| compound | space group | case | functional | remark | result | expt. |
|---|---|---|---|---|---|---|
| Sb2Se2Te | R-3m, rhombohedral | - | PET-OMAD-S+D3(BJ) (machine-learned potential) | - | V/N 26.3 Å3/atom | Sb2Se2Te (R3m): volume = 28.79 Å³/atom (diffraction) |
| indium aluminum nitride InAl6N7 | R3m, rhombohedral | [0001] axis strained uniaxially by +1% | r²SCAN | - | elastic strain energy 1.434 meV/atom; σ_uniaxial (tensile > 0) 4.139 GPa | - |
| SnGeSi | C2/m, monoclinic | - | HSE12+SOC | - | calculated energy band gap 0.62 eV | - |
| TiAg3 | P63/mmc | +1% biaxial strain in the (0001) plane | PBEsol+SOC | - | magnetization M 0.23 μB per atom | - |
| SrPtSb-type BaPtAs | - | - | HSE06 | without LO-TO splitting | top zone-centre optical mode 201 cm⁻¹ | - |
| indium magnesium fluoride InMgF3 | Pm-3m, cubic | - | LDA | - | harmonic mean of the directional hole effective masses 1.312 m₀ | - |
| CrGeF6 | P-1, triclinic | at the lattice parameters of CuGeF6 | PBEsol+DMFT | - | maximum long-time d-shell magnetic moment in the paramagnetic phase 3.931 Bohr magnetons; maximum instantaneous local moment of a d shell 3.954 Bohr magnetons | - |
| molybdenum selenide MoSe3 | P6322, hexagonal | - | r²SCAN | doubtful: the cell's symmetry or starting geometry may have kept it from a lower structure | DOS within ~0.2 eV of EF 0.650 states/eV per atom | - |
| CsO3Br | R3m, rhombohedral | - | HSEsol | - | calculated energy band gap 5.79 eV | - |
| aluminum sulfide AlS | P63/mmc, hexagonal | at 6 GPa | HSE06+D3 | - | (V − V0)/V0 -12.99 % | - |
| Co4PtNi | P6/mmm | at 6 GPa | EAM (force field) | without LO-TO splitting | top zone-centre optical mode 330 cm⁻¹ | - |
| LaCuSb2 | P4/nmm | - | r²SCAN | - | softest optical mode frequency at q = 0 (negative if unstable) 31.14 cm⁻¹ | - |
| B20 RuSi | - | - | GGA-PBEsol | - | calculated energy band gap 0.22 eV | band gap = 0.26 eV (electrical transport) |
| Mg-Sc-Au-Zn compound Mg3Sc2Au2Zn | P-4m2, tetragonal | - | SevenNet-l3i5 (machine-learned potential) | - | elastic stiffness constant C44 34.77 GPa; polycrystalline Poisson's ratio ν (Hill average) 0.387; isotropic aggregate VP 3.837 km s⁻¹; shear sound speed (polycrystalline) 1.649 km s⁻¹; θD^el 207.9 K | - |
| Ag10InSn | C2/m | +1.5% biaxial strain in the (001) plane | PET-OMat-S (machine-learned potential) | - | V/N 18.8 Å3/atom | - |
| Cu2CdSnSSe3 | Cm, monoclinic | - | r²SCAN | - | cell length a 8.174 Å; lattice parameter b 8.183 Å; unit-cell edge length c 6.964 Å; theoretical density 5.501 g/cc; mean nearest-neighbour distance 2.396 Å; interaxial angle β in the conventional cell 125.6 ° | - |
| Ba3Sc4O9 | R-3 | - | GGA-PBEsol | without LO-TO splitting | top zone-centre optical mode 723 cm⁻¹ | - |
| LuLi2GaS4 | I-4 | - | PET-OMat-S (machine-learned potential) | - | GH 13.97 GPa; Young's modulus E in the Hill approximation 37.35 GPa; elastic stiffness constant C11 49.85 GPa; elastic stiffness constant C12 29.14 GPa; elastic stiffness constant C13 33.39 GPa; elastic stiffness constant C33 53.09 GPa | - |
| Sn2SiS2Se4 | P3m1, trigonal | - | HSE06+D3 | - | softest optical mode frequency at q = 0 (negative if unstable) 10.99 cm⁻¹ | - |
| rubidium lanthanum sulfide RbLaS2 | R3m, rhombohedral | - | HSE06+BSE | doubtful | electron–hole binding energy of the lowest direct excitonic state 0.622 eV; energy of the lowest optically active exciton 3.223 eV; real part of the complex refractive index at 589 nm with excitonic effects 2.395 | - |
| CsCl-type PdCu | - | at 8 GPa | GGA-PBEsol | without LO-TO splitting | top zone-centre optical mode 242 cm⁻¹ | - |
| magnesium cadmium mercury sulfide MgCd2HgS4 | I-42m, tetragonal | under biaxial strain of +1% in the (001) plane, other dimensions fixed | PET-OMat-S (machine-learned potential) | - | elastic strain energy 1.743 meV/atom; mean in-plane stress σ∥ (positive = tensile) 1.070 GPa | - |
| Cu2VTeS3 | Cm, monoclinic | under biaxial strain of +1.5% in the (001) plane | r2SCAN+D3(BJ) | - | d_max from Te to its first coordination shell 2.558 Å; ε⊥ (normal to the (001) plane) -1.573 % | - |
| CuNiGe3O8 | Cm, monoclinic | under biaxial strain of -2.25% in the (100) plane | PBEsol+U | - | magnetization M 0.23 μB per atom | - |